Calculated properties

an optimally tuned hybrid (PBE-based, with a spin-orbit correction) run on germanium disulfide [I-42d] finished: computed excess of the least direct gap over the band gap, by the optimally tuned hybrid = 0.13 eV
r²SCAN+rVV10 run on δ-molybdenum mononitride [P6₃mc] finished: volume = 10.0 Å³ per atom [experiment: volume 10.01 Å³/atom (diffraction)]
r2SCAN run on Mg8ZnN6 [C2/m] finished: net magnetic moment = 0.00 μB per atom
HSE06 run on TiNb₃O₆ [R-3] finished: computed least direct gap = 1.53 eV, computed band gap with spin-orbit coupling = 1.36 eV